Computed values

Compound	Space group	Case	Method	Remark	Result	experiment
Hg4Se2STe	Pm	-	mBEEF	-	formation energy -0.18 eV/atom	-
Cu2Ti	Fd-3m	-	EAM (force field)	-	volume 13.5 Å³/atom	-
RuPtNiAl3	P4mm	-	r²SCAN	-	volume 13.1 Å³/atom	-
B2 MnPd	Pm-3m	+2.4% biaxial strain in the (001) plane	rev-vdW-DF2	not the ground state	density of states within about 0.2 eV of the Fermi level 0.491 states/eV per atom; spin polarisation near the Fermi level -45.95 %; largest spin moment on one atom 3.917 μB	unstrained MnPd (P4/mmm): ordered moment = 4.4 μB (for Mn, neutron diffraction)
Mg2SrSe3	Immm	-	vdW-DF2	without LO-TO splitting	highest zone-center phonon 230 cm-1	-
Bi2Te2S	C2/m	-	r²SCAN+D4	-	volume 32.1 Å³/atom	Bi2Te2S (R-3m): volume = 32.48 Å³/atom (diffraction)
K2NaCl3	I4/mmm	-	r²SCAN	-	volume 28.4 Å³/atom	-
AlBN2	R3m	-	r²SCAN	-	lowest optical phonon at the zone centre (negative if imaginary) 317.3 cm⁻¹; mean lattice thermal conductivity at 300 K 23.35 W/(m K); lattice thermal conductivity across the c axis at 300 K 17.75 W/(m K); mean lattice thermal conductivity at 300 K with a single isotope of each element 23.58 W/(m K)	-
AuCsS3	C2/c	-	rSCAN	doubtful: it includes the strain energy of another functional's geometry	formation energy -0.57 eV/atom	-
Al2GaInN4	I-4	+3% equibiaxial strain in (001), other strain components zero	GGA-PBEsol	-	calculated band gap 1.66 eV	-
InPtRh2	I4/mmm	-	r²SCAN	-	resistivity times mean free path, ρλ (along c) 12.38 10⁻¹⁶ Ω m²	-
AuHfCl6	P-1	-	r²SCAN	-	density of states within about 0.2 eV of the Fermi level 0.584 states/eV per atom	-